Computed values

[HSE06] KGe₅P₇ in P2/m: theoretical smallest direct gap = 0.87 eV
[HSE06] cesium copper hafnium sulfide CsCuHfS₃ in Cmcm: theoretical smallest direct gap = 1.65 eV, theoretical band-gap energy (incl. SOC) = 1.64 eV [expt.: band gap = 1.7 eV (powder, diffuse reflectance)]
[HSE06] strontium tin sulfide SrSnS₂ in R3̄m: theoretical smallest direct gap = 1.88 eV, theoretical band-gap energy (incl. SOC) = 1.84 eV
[r2SCAN+rVV10] ZnCrP2S6 in P21: theoretical smallest direct gap = 0.71 eV
[HSE06] Ca2RuCl6 in C2/m: theoretical smallest direct gap = 3.50 eV, theoretical band-gap energy (incl. SOC) = 3.47 eV
[HSE06] potassium yttrium protactinium oxide KY₂PaO₆ in P3̄m1: theoretical smallest direct gap = 4.57 eV
[HSE06+D3] LuAlTeS2 in P-3m1: theoretical smallest direct gap = 2.90 eV, theoretical band-gap energy (incl. SOC) = 2.53 eV, crystal density = 5.11 g/cm^3, E_compound − E_competing phases = 71 meV/atom
[HSE06+D3] W₃Se₄S₂ in Cmcm: theoretical smallest direct gap = 1.83 eV, theoretical band-gap energy (incl. SOC) = 1.05 eV, crystal density = 9.42 g/cm^3, E_compound − E_competing phases = 1 meV/atom
[HSE06] hexagonal molybdenum(IV) telluride: theoretical smallest direct gap = 1.40 eV, theoretical band-gap energy (incl. SOC) = 1.15 eV [expt.: smallest direct gap = 1.06 eV (roughly, as the A exciton's energy, at an unstated temperature, by spectroscopic ellipsometry, on exfoliated multilayer flakes), band gap = 1.0 eV (2H, indirect, bulk)]
[HSE06] platinum gallium selenide PtGaSe₃ in P3̄m1: theoretical smallest direct gap = 1.46 eV, theoretical band-gap energy (incl. SOC) = 0.91 eV
[HSE06] rubidium yttrium titanium oxide RbYTi₂O₆ in P4/mmm: theoretical smallest direct gap = 4.29 eV
[HSE06] HfGe2O6 in C2/c: theoretical smallest direct gap = 6.00 eV, crystal density = 5.48 g/cm^3, E_compound − E_competing phases = 25 meV/atom
[HSE06] strontium niobium oxide Sr₆Nb₂O₁₁ in P1: theoretical smallest direct gap = 5.13 eV
[HSE06] calcium monotelluride in P6₃/mmc: theoretical smallest direct gap = 3.36 eV, theoretical band-gap energy (incl. SOC) = 2.06 eV [expt.: CaTe (Fm-3m): optical gap = 4.1 eV]
[HSE06] LiCuZnSiS4 in I-4: theoretical smallest direct gap = 3.75 eV, crystal density = 3.21 g/cm^3, E_compound − E_competing phases = -3 meV/atom
[HSE06] cadmium iodide Cd₃I₅ in C2/m: theoretical smallest direct gap = 2.60 eV